* rock-salt BaTe [#225]: DFT-LDA cell volume per atom 40.6 Å³ per atom; vs observed: volume 42.62 Å³/atom (diffraction)
* NbLaBa₂O₆ [#12]: r²SCAN cell volume per atom 16.2 Å³ per atom; vs observed: volume 16.10 Å³/atom (diffraction)
* ordered Sc₀.₈In₀.₂N [#87], -1% isotropic strain within the (001) plane: GGA-PBEsol cell volume per atom 11.3 Å³ per atom
* PbCo₂Sb [#38]: GGA-PBE cell volume per atom 18.0 Å³ per atom
* CdZnS2 [P-4m2], +0.75% biaxial strain in the (001) plane: GGA-PBEsol cell volume per atom 22.0 Å³ per atom
* cubic La₂O₃ [#206]: r²SCAN cell volume per atom 18.4 Å³ per atom; vs observed: volume 18.62 Å³/atom (diffraction)
* ordered Zr₀.₅Ti₀.₅O₂ [#65], +1.5% uniaxial strain parallel to [001]: DFT-LDA cell volume per atom 11.3 Å³ per atom
* Ga₃In₃As₅Sb [#8]: GGA-PBE cell volume per atom 27.6 Å³ per atom